Computed values

HSE06 run on PrTbH2I4 in P-6m2, hexagonal (remark: 4f levels left out) finished: calculated least direct gap = 3.75 eV, calculated band gap with spin-orbit coupling = 3.39 eV, calculated least direct gap with spin-orbit coupling = 3.64 eV
r²SCAN+rVV10 run on K2PbCeS4 in P2/m finished: calculated least direct gap = 0.66 eV, calculated band gap with spin-orbit coupling = 0.46 eV
HSE06 run on NiCo2O6 in C2/m finished: calculated least direct gap = 2.31 eV
HSE06 run on BaAgPoF in P4/nmm finished: calculated least direct gap = 1.68 eV, calculated band gap with spin-orbit coupling = 1.01 eV, calculated least direct gap with spin-orbit coupling = 1.01 eV
r²SCAN+rVV10 run on Sn2GeS4 in Cm finished: calculated least direct gap = 0.82 eV, calculated band gap with spin-orbit coupling = 0.53 eV
HSE06 run on NdPdBi in F-43m (remark: 4f levels left out) finished: calculated least direct gap = 0.77 eV
HSE06 run on ordered BaZr0.5Ti0.5O3 in Fm-3m, cubic finished: calculated least direct gap = 3.87 eV, calculated band gap with spin-orbit coupling = 3.85 eV; vs experimental value: BaZr0.5Ti0.5O3 (alloy, Pm-3m): band gap 3.3 eV (diffuse reflectance)
GW (G₀W₀@r²SCAN) run on In2F3 in C2/m, monoclinic finished: calculated least direct gap = 3.67 eV, quasiparticle weight at valence top = 0.78, quasiparticle weight at conduction bottom = 0.81, calculated band gap with spin-orbit coupling = 2.66 eV, calculated least direct gap with spin-orbit coupling = 3.66 eV